| Crystal | Space group | Case | expt. | Method | Remark | Result |
|---|---|---|---|---|---|---|
| RbCuMgS2 | Cmme | - | - | GGA-PBEsol | doubtful | orientationally averaged effective hole mass (harmonic average) 0.910 m₀ |
| AlB2-type tungsten diboride | P6/mmm | - | - | GGA-PBEsol | - | density of states N(E) averaged over approximately EF ± 0.4 eV 0.437 states/eV per atom |
| LaCr2SiGeC | P4mm | - | - | r²SCAN | - | enthalpy of formation -0.42 eV atom⁻¹ |
| Sr2CuMn3P4 | P-4m2 | - | - | r²SCAN | - | magnetic moment per atom 1.31 μB per atom |
| Ru2In3Pb | Pmma | - | - | GGA-PBEsol | - | polycrystalline P-wave velocity 4.260 km/s; polycrystalline transverse sound velocity 2.317 km/s; Debye temperature from elastic constants 277.4 K |
| BaCuBiS3 | P21/m | -0.75% uniaxial strain along [010] | - | HSE | - | calculated direct gap Eg,dir 1.931 eV |
| ordered Fe2Ga0.5Al2.5 | P4/mmm | spins alternating (110) planes | - | HSE | - | density of states N(E) averaged over approximately EF ± 0.4 eV 0.323 states/eV per atom; maximum local spin moment 2.534 μ_B |
| ZrICl | P1 | P1 order | - | DFT-LDA | doubtful: it includes the strain energy of another functional's geometry | enthalpy of formation -1.66 eV atom⁻¹ |
| Ca2MnBr6 | R-3 | - | - | HLE17 | - | maximum local spin moment 4.604 μ_B |
| Fe5Tl | P4/mmm | - | - | PET-OMat-S (machine-learned potential) | - | C44 60.68 GPa; polycrystalline Poisson's ratio ν (Hill average) 0.334; polycrystalline P-wave velocity 3.987 km/s; polycrystalline transverse sound velocity 1.991 km/s; Debye temperature from elastic constants 278.6 K |
| Fe10MnCo | P-1 | - | - | GGA-PBEsol | - | calculated E_gap 0.00 eV |
| Pb6S2SeTe3 | C2/m | - | - | r²SCAN | - | a 7.700 Å; unit-cell parameter b 13.34 Å; lattice constant c 7.690 Å; mass density 7.891 g/cc; average nearest-neighbor distance ⟨dNN⟩ 3.079 Å; conventional unit cell angle β 109.5 degrees |
| ordered GeSe0.5S1.5 | Pmc21 | - | - | GGA-PBEsol | - | cell volume per atom 19.6 Å³ per atom |
| Mg4Zn4S7Se | P3m1 | - | - | AM05 | - | orientationally averaged effective hole mass (harmonic average) 0.666 m₀ |
| Zn3Hg2S4Te | Imm2 | - | - | Stillinger-Weber (force field) | - | cell volume per atom 23.4 Å³ per atom |
| Sr3Pd3Ga2Sn | Imm2 | - | - | r²SCAN | - | cell volume per atom 23.3 Å³ per atom |
| KLiMg3O4 | Cm | - | - | PBEsol+D3 | doubtful: it includes the strain energy of another functional's geometry | enthalpy of formation -2.44 eV atom⁻¹ |
| ScCa2TaO6 | Fm-3m | - | - | BEEF-vdW | - | cell volume per atom 13.3 Å³ per atom |
| Ti2MoNi | Fm-3m | - | - | RPA@r²SCAN | - | enthalpy of formation -0.24 eV atom⁻¹ |
| Ir3Cu7 | Cm | - | - | r²SCAN | - | calculated E_gap 0.00 eV |
| Zr2HgGa | P4/mmm | - | - | DFT-LDA | doubtful: it includes the strain energy of another functional's geometry | enthalpy of formation -0.56 eV atom⁻¹ |
| Sn4Pb2STe5 | P3m1 | - | - | PBE0 | - | calculated direct gap Eg,dir 0.982 eV |
| Ru4Si3Ge | R3 | - | - | GGA-PBEsol | - | C33 399.5 GPa; C44 96.08 GPa; polycrystalline Poisson's ratio ν (Hill average) 0.296; polycrystalline P-wave velocity 6.399 km/s; polycrystalline transverse sound velocity 3.447 km/s; Debye temperature from elastic constants 484.8 K |
| L21 NbCo2Al | - | -0.5% uniaxial strain along [001] | unstrained NbCo2Al (Fm-3m): ordered moment = 0.67 μB (for Co) | vdW-DF-cx | - | density of states N(E) averaged over approximately EF ± 0.2 eV 0.406 states/eV per atom; Fermi-surface average of vF 2.857 10⁵ m/s; spin polarization near the Fermi level 33.81 %; maximum local spin moment 0.993 μ_B |
| AgAuGeO2 | C2/c | on the lattice of AgAuSnO2 | - | mBJ | - | effective mass of electrons 1.62 m₀ |
| MgMn3SeTe3 | Amm2 | on the lattice of MgZn3SeTe3 | - | r²SCAN | - | calculated E_gap 0.67 eV |
| K2AgAuSe2 | P-6m2 | - | - | MACE-MPA-0 (machine-learned potential) | - | B0 29 GPa |
| VPSe | Immm | - | - | r²SCAN | - | maximum first-shell V–neighbour separation r_max 2.804 Å |
| p-chloranil (C6Cl4O2) | - | +1.5% biaxial strain in the (001) plane | - | rev-vdW-DF2 | - | calculated direct gap Eg,dir 1.527 eV |
| Ti3Sn | Pm-3m | - | - | PBEsol+DMFT | - | max. long-lived d moment (PM state) 0.373 μ_B; maximum instantaneous local moment of a d shell 1.699 μ_B; quasiparticle mass enhancement 1/Z 1.352 |
| copper(II) selenide (CuSe) | C2/m | - | - | PBEsol+DMFT | - | max. long-lived d moment (PM state) 0.005 μ_B; maximum instantaneous local moment of a d shell 0.368 μ_B; quasiparticle mass enhancement 1/Z 1.002 |
| MnFe3PtCo | Pmm2 | - | - | RPA@PBEsol | doubtful: it includes the strain energy of another functional's geometry | enthalpy of formation -0.03 eV atom⁻¹ |